Task: estimate the TPSS result for CdIn<sub>2</sub>S<sub>4</sub> (cadmium indium sulfide) (Fmm2) (remark: doubtful: it includes the strain energy of another functional's geometry).
Answer: energy relative to the I-4 order 3.035 meV/atom

Task: estimate the LAK result for LiNbO<sub>3</sub> (lithium niobate) (C2/m).
Answer: theoretical smallest direct gap 4.240 eV
In the lab, LiNbO3 (R3c) shows a smallest direct gap of 3.8 eV (single crystal, optical absorption).

Task: estimate the DFT (r2SCAN) result for K2 Ni1 O6 Te2 (R-3m).
Answer: largest spin moment on one atom 1.690 μB

Q: What does DFT (PBEsol) give for Ge2 Ni6 Si1 (P-6) (same cell size and shape as Pd<sub>6</sub>SiGe<sub>2</sub>)?
A: The mean distance to the nearest neighbour is 2.420 Å and the mean distance from the Ni site to its first shell of neighbours is 2.666 Å.

Task: estimate the rigid-ion Morse (force field) result for argutite (germanium dioxide) (+0.75% uniaxial deformation along [110]) (remark: without LO-TO splitting).
Answer: top optical phonon 968 cm-1
Experimentally, unstrained GeO2 (rutile-type, P42/mnm) has a highest zone-centre phonon of 873 cm⁻¹ (300 K, micro-Raman spectroscopy).

Q: What does SevenNet-l3i5 (machine-learned potential) give for Al2 As1 Sb1 (P-4m2) ((001)-plane biaxial strain: +2%)?
A: The energy relative to the unstrained cell is 4.722 meV/atom and the mean in-plane stress, positive in tension is 1.363 GPa.

Task: estimate the SevenNet-l3i5 (machine-learned potential) result for Au2 Bi1 O4 Sc1 (P-3m1) ((0001)-plane biaxial strain: -0.75%).
Answer: volume 16 Å³/atom

Q: What does DFT (PBEsol) give for zinc-blende SiGe (+2% uniaxial deformation along [111]) (remark: doubtful: the k-points may have missed a band edge, or a crossing of bands)?
A: The mean electron mass is 0.27 m_e.

Task: estimate the DFT-LDA result for CdI2-type platinum diselenide ((0001)-plane biaxial strain: -1.5%).
Answer: volume 19 Å³/atom
Experiment gives unstrained PtSe2 (P-3m1) a volume of 20.18 Å³/atom (diffraction).

Task: estimate the DFT (PBEsol) result for Al1 In1 N2 (P3m1) (+1.5% uniaxial deformation along [0001]).
Answer: lowest optical phonon at the zone centre (negative if imaginary) 142.4 cm⁻¹

Task: estimate the DFT (r2SCAN) result for YTaO4 (P-4m2) (remark: doubtful).
Answer: mean electron mass 0.74 m_e

Task: estimate the DFT (PBE) result for MnN (I-4m2) (-1.5% biaxial strain in the (001) plane).
Answer: volume 10 Å³/atom